DFT results

Formula  Symmetry  Case  Functional  Remark  Result  experiment
TiAl3-type NbGa₃  -  -  OFR2  -  density of states within about 0.4 eV of the Fermi level 0.178 states/eV per atom  -
Ru₅IrNi₃  P31m  -  PBEsol  -  shear modulus (Hill average) 157.8 GPa; Young's modulus (Hill average) 402.4 GPa; elastic constant C11 559.1 GPa; elastic constant C12 211.9 GPa; elastic constant C13 144.4 GPa; elastic constant C33 563.6 GPa  -
monoclinic LaNbO₄  -  uniaxially strained by -1.6% along [001]  PBEsol  -  lowest optical phonon at the zone centre (negative if imaginary) 110.3 cm⁻¹; mean electronic relative permittivity 4.954; long-wavelength refractive index (mean over directions) 2.226  unstrained LaNbO4 (fergusonite, C2/c): refractive index 2.187 (single crystal, greatest principal value)
ordered Hg₀.₅Cd₀.₅Se  R3m  -  PBEsol  without LO-TO splitting  highest zone-center phonon 186 cm-1  -
SiGe  P3m1  -  r2SCAN  without LO-TO splitting  highest zone-center phonon 415 cm-1  Si0.5Ge0.5 (diamond-type random alloy, Fd-3m): highest zone-centre phonon 490 cm⁻¹ (film, 300 K, Raman scattering)
YAlO₃  R3̄c  same cell size and shape as PrAlO₃  PBEsol  -  mean distance to the nearest neighbour 1.980 Å; mean distance from the Y site to its 12 nearest neighbours 2.661 Å  -
In2Al5As7  R3m  -  PBEsol  doubtful  mean electronic relative permittivity 10.73; mean lattice thermal conductivity at 300 K 17.42 W/(m K); lattice thermal conductivity across the c axis at 300 K 21.22 W/(m K); lattice thermal conductivity along the c axis at 300 K 9.837 W/(m K); mean lattice thermal conductivity at 300 K with a single isotope of each element 17.44 W/(m K); long-wavelength refractive index (mean over directions) 3.276  -
TaCuGeSi  P4/nmm  same cell size and shape as HfCuGeSi  r2SCAN  doubtful  resistivity from phonons at 300 K (in the basal plane) 51.92 μΩ cm; resistivity from phonons at 300 K (along c) 136.7 μΩ cm; electron-phonon coupling constant λ 0.257; electrons' mean free path at 300 K 7.429 nm  -
SrIr₃B₂  P6/mmm  same cell size and shape as BaIr₃B₂  HSE06  -  density of states within about 0.2 eV of the Fermi level 0.128 states/eV per atom  -
AgRhTe₂  R3̄m  -  MACE-MPA-0 (machine-learned potential)  -  volume 27.7 Å³/atom  -
Rb₂LiIrI₄Br₂  C2/m  -  vdW-DF2  -  formation energy -1.28 eV/atom  -
MgLa₃Y₂  P4/mmm  -  r2SCAN  doubtful: it relaxed to a cell whose proportions differ from the given one's by over 8%  resistivity times mean free path, ρλ (in the basal plane) 12.77 10⁻¹⁶ Ω m²; resistivity times mean free path, ρλ (along c) 28.14 10⁻¹⁶ Ω m²; Poisson's ratio (Hill average) 0.304; longitudinal speed of sound in a polycrystal 3.204 km/s; transverse speed of sound in a polycrystal 1.698 km/s; elastic Debye temperature 173.9 K  -